Simulation summary

r2SCAN+U run on MgCrO2 (No. 53) finished: net magnetic moment = 0.00 μB per atom
DFT (PBE) run on K3O(NO2) (No. 108) finished: formation energy = -0.99 eV per atom
DFT (PBE) run on copper(II) metaphosphate (CuP2O6) (No. 98) finished: formation energy = -1.75 eV per atom
DFT (PBE) run on K2ThO3 (C2/c) finished: formation energy = -2.52 eV per atom
r2SCAN+U fit to orders, Monte Carlo run on Cs9Mn5F24 (No. 123), transition: Curie finished: Curie temperature by the fit to orders = 47 K
DFT (r2SCAN) run on Na3Mg2MnSe6 (No. 12) (remark: the magnetic order is undecided) finished: largest atomic moment = 3.38 μB, magnetisation = 0.12 T, size of the spin polarisation at Fermi level = 27 %, lead of parallel spins over the best other order = 1 meV per magnetic atom
DFT (r2SCAN) run on CuO (Cccm) finished: net magnetic moment = 0.00 μB per atom
DFT (r2SCAN) run on CrHfS3 (No. 33) finished: volume = 19.4 Å³ per atom
r2SCAN+U run on Ag3Fe4O8 (C2/m) (remark: the magnetic order is undecided) finished: net magnetic moment = 0.06 μB per atom
r2SCAN0 run on Ra2BeF6 (No. 139) finished: volume = 14.7 Å³ per atom
DFT (r2SCAN) run on MgVMnH6 (P4/nmm) finished: volume = 6.8 Å³ per atom
DFT (r2SCAN) run on BaZn2In2N4 (No. 12) finished: density = 6.89 g/cm³, energy above competing phases = 34 meV/atom, cohesive energy = 3.46 eV/atom
DFT (r2SCAN) run on Ni3V2S6 (No. 162) finished: energy above competing phases = 36 meV/atom, states at Fermi level = 0.13 per eV per atom
DFT (r2SCAN) run on defect chalcopyrite zinc aluminum selenide finished: volume = 24.2 Å³ per atom [measured: volume = 23.58 Å³/atom (diffraction)]
r2SCAN+rVV10 run on LiNbO3 (P21/m) finished: density = 4.27 g/cm³, cohesive energy = 6.18 eV/atom [measured: LiNbO3 (trigonal, R3c): density = 4.64 g/cm³ (X-ray density)]
r2SCAN+D4 run on Ge2S3Br2 (No. 147) finished: volume = 29.4 Å³ per atom
r2SCAN+U run on CsMo2O3(PO4)2 (No. 14) finished: formation energy = -2.29 eV per atom
hybrid DFT (HSE06) run on Ti2VFe4Al (No. 166) finished: calculated band gap = 0.47 eV
hybrid DFT (HSE06) run on AgPbF8 (No. 2) finished: calculated least direct gap = 2.42 eV, density = 4.67 g/cm³
r2SCAN+rVV10 run on CGT (CrGeTe3) (No. 148) finished: density = 5.95 g/cm³, energy above competing phases = -54 meV/atom, cohesive energy = 3.37 eV/atom [measured: density = 6.091 g/cm³ (trigonal, 293 K, calculated from X-ray cell)]
r2SCAN+rVV10 run on LiAg2VO4 (P-42c) finished: net magnetic moment = 0.00 μB per atom
r2SCAN+rVV10 run on CsCo2S2 (No. 139) (remark: the magnetic order is undecided) finished: largest atomic moment = 2.21 μB, magnetisation = 0.00 T, size of the spin polarisation at Fermi level = 0.0 %, lead of parallel spins over the best other order = -1 meV per magnetic atom
r2SCAN+rVV10 run on tavorite-type ferric hydroxysulfate (No. 15) finished: density = 3.27 g/cm³, energy above competing phases = -10 meV/atom, cohesive energy = 4.56 eV/atom
PBE0 run on lithium fluoroborate (LiBF4) (No. 31) finished: calculated least direct gap = 12.09 eV, density = 2.54 g/cm³ [measured: LiBF4 (P3121): density = 1.967 g/cm³]